crystal & symmetry & system & theory & remark & result & observed \\
\hline
Bi2Ga4SeS & #119 & - & SevenNet-0 (machine-learned potential) & - & formation energy -0.13 eV/atom & - \\
C5H10N2O7P2 & #2 & at p = 6 GPa & HSE06+D3 & - & volume 7.7 Å³/atom & C5H10N2O7P2 (P-1) at ambient pressure: volume 9.14 Å³/atom (298 K, diffraction) \\
Hg3Zn4Se3Te4 & #160 & - & r²SCAN & - & volume 28.9 Å³/atom & - \\
C4H12Br4FeAs & #216 & shear strain of +3% between the [001] and [110] directions & rVV10 & doubtful & mean electron effective mass 8.30 m_e & - \\
V5Nb & #164 & - & PBEsol & without LO-TO splitting & highest zone-center phonon frequency 273 cm-1 & - \\
Sr2Ca2Sb2Se & I4/mmm & - & WC & - & lowest optical phonon at the zone centre (negative if imaginary) 15.60 cm⁻¹ & - \\
SnMnLi2Se4 & #82 & (110)-plane biaxial strain: -1.5% & r²SCAN & doubtful & hole mass (harmonic mean over directions) 1.125 m_e & - \\
Bi2In2Sb2S9 & C2/m & - & SCAN+rVV10 & - & calculated smallest direct gap 0.874 eV & - \\
MgTi2B6 & P6/mmm & - & r²SCAN & - & volume 8.8 Å³/atom & - \\
MgLa2SiO6 & R-3 & -2.4% biaxial strain in the (0001) plane & PBEsol0 & - & calculated band gap 5.98 eV & - \\
TlNa2PO4 & #121 & - & optPBE-vdW & - & volume 15.0 Å³/atom & - \\
UPdAs2 & P4/nmm & - & PBEsol & - & net magnetic moment 0.00 μB/atom & - \\
Rb2LaInO4 & P2/m & - & r²SCAN & - & bulk modulus 82 GPa & - \\
Zn3Ge & #71 & - & r²SCAN & - & volume 16.2 Å³/atom & - \\
MoRe3S4Te4 & #160 & - & r²SCAN & - & density of states within about 0.4 eV of the Fermi level 0.302 states/eV per atom & - \\
Ag2SiTe3 & #8 & shear strain of +6.75% between the [100] and [010] directions & HSE06 & - & density of states within about 0.4 eV of the Fermi level 0.249 states/eV per atom & - \\
CuV2O6 & Amm2 & - & MACE-MPA-0+D3(BJ) (machine-learned potential) & - & lowest optical phonon at the zone centre (negative if imaginary) 50.07 cm⁻¹ & - \\
BaCdO2 & P4/nmm & - & r²SCAN & - & onset of strong absorption (10 per μm) 3.231 eV; reflectance at 589 nm 14.94 %; refractive index at 589 nm 2.260; extinction coefficient at 589 nm 0.002; refractive index at 193 nm 2.162; extinction coefficient at 193 nm 1.211 & - \\
ordered In0.5Ga0.5Se & #156 & - & TASK & - & mean electron effective mass 0.19 m_e & - \\
Fe2ZnSe4 & #12 & - & PBEsol & - & lowest optical phonon at the zone centre (negative if imaginary) 74.07 cm⁻¹ & - \\
Ga2Y3SiGe & #8 & - & LDA & - & volume 20.6 Å³/atom & - \\
GaMnMo4Se8 & #216 & - & PBEsol & - & calculated band gap 0.00 eV & - \\
W7Ta & #71 & - & PET-MAD-S 1.6 (machine-learned potential) & - & volume 16.2 Å³/atom & - \\
NiPd3Co2 & #12 & - & MACE-MPA-0 (machine-learned potential) & - & shear modulus (Hill average) 81.84 GPa; Young's modulus (Hill average) 212.6 GPa; Poisson's ratio (Hill average) 0.299; longitudinal speed of sound in a polycrystal 5.278 km/s; transverse speed of sound in a polycrystal 2.826 km/s; elastic Debye temperature 395.7 K & - \\
C16H11N3 & P-1 & - & rVV10 & - & calculated band gap 1.70 eV & - \\
AgTiHf & #129 & - & PBEsol & - & formation energy -0.01 eV/atom & - \\
NbW4Co5 & P4/mmm & - & r²SCAN+rVV10 & doubtful: the cells may be in different spin or electronic states, so their differences needn't come from the stated change & formation energy 0.36 eV/atom & - \\
CaSe & #194 & - & PBEsol & - & calculated band gap 2.05 eV & CaSe (NaCl structure, Fm-3m): band gap 3.85 eV (2 K, indirect, X-Gamma) \\
chalcopyrite CuAlS2 & I-42d & - & HSE06 & - & calculated band gap 3.20 eV & band gap 3.5 eV (chalcopyrite, direct) \\
Ti2CdSrN4 & #99 & - & PBEsol & - & lowest optical phonon at the zone centre (negative if imaginary) -102.0 cm⁻¹ & - \\
MgSc3Cu2 & P4/mmm & - & r²SCAN & - & density 4.122 g/cm³; mean distance to the nearest neighbour 2.853 Å; lattice constant a 3.250 Å; lattice constant c 10.92 Å; mean distance from the Cu site to its 8 nearest neighbours 2.799 Å & - \\
Zr2Mo2CN3 & Imm2 & +1% uniaxial strain along [010] & PBEsol+DMFT & - & largest lasting moment of a d shell in the paramagnet 0.199 μB; largest instantaneous moment of a d shell 1.718 μB; mass enhancement of the quasiparticles 1.173 & - \\